Calculated properties

NbCuO₃F (010) surface (space group P1̄, no. 2)
functional: HSE06, as a correction to r²SCAN+rVV10
ionization energy (HSE06): 8.45 eV
E_vac − E_CBM (HSE06, most stable face): 4.43 eV

NaLaMgTeO6 (space group P21/m), (001) surface
functional: HSE06, as a correction to r²SCAN+rVV10
remark: the crystal distorts in a learned potential
ionization energy (HSE06): 7.08 eV
E_vac − E_CBM (HSE06, most stable face): 1.95 eV

NbNaO₂F₂ (100) surface (space group P2₁/c, no. 14)
functional: HSE06, as a correction to r²SCAN+rVV10
ionization energy (HSE06): 8.25 eV
E_vac − E_C (HSE06): 3.19 eV

Zn₂AsN₃ (100) surface (space group Cmc2₁, no. 36)
functional: HSE06, as a correction to r²SCAN+rVV10
ionization energy (HSE06): 6.32 eV
E_vac − E_CBM (HSE06, most stable face): 3.29 eV

CdCa₂P₂ (130) surface (space group Cmc2₁, no. 36)
functional: HSE06, as a correction to r²SCAN+rVV10
ionization energy (HSE06): 3.63 eV
E_vac − E_C (HSE06): 1.64 eV

defect chalcopyrite Ga₂ZnS₄ (100) surface
functional: HSE06, as a correction to r²SCAN+rVV10
remark: about 0.6 eV less on a face of like energy
ionization energy (HSE06): 7.79 eV
E_vac − E_C (HSE06): 4.20 eV

Bi2Ti4O11 (space group C2/m), (110) surface
functional: HSE06, as a correction to r²SCAN+rVV10
ionization energy (HSE06): 6.89 eV
E_vac − E_C (HSE06): 3.30 eV

CaCrO4 (space group I41/amd), (100) surface
functional: HSE06, as a correction to r²SCAN+rVV10
ionization energy (HSE06): 8.59 eV
E_vac − E_C (HSE06): 4.91 eV

ZnInGaO4 (space group R3m), (11-20) surface
functional: HSE06, as a correction to r²SCAN+rVV10
ionization energy (HSE06): 6.95 eV
E_vac − E_CBM (HSE06, most stable face): 3.81 eV

PbRb₂O₃ (110) surface (space group Cmc2₁, no. 36)
functional: HSE06, as a correction to r²SCAN+rVV10
ionization energy (HSE06): 4.03 eV
E_vac − E_CBM (HSE06, most stable face): 1.24 eV

zinc blende GaP (110) surface (space group F4̄3m, no. 216)
functional: HSE06, as a correction to r²SCAN+rVV10
ionization energy (HSE06): 5.74 eV
E_vac − E_CBM (HSE06, most stable face): 3.49 eV
lab value: ionisation energy = 5.98 eV (single crystal, (110) face, 1x1 surface), electron affinity = 3.74 eV ((110) face, photoemission ionisation energy less the band gap)

8H-SiC (space group P63mc), (11-20) surface
functional: HSE06, as a correction to r²SCAN+rVV10
ionization energy (HSE06): 6.51 eV
E_vac − E_CBM (HSE06, most stable face): 3.86 eV
lab value: SiC (4H, P63mc): electron affinity = 3.2 eV; SiC (phase not stated): ionisation energy = 6.5 eV (approximate value)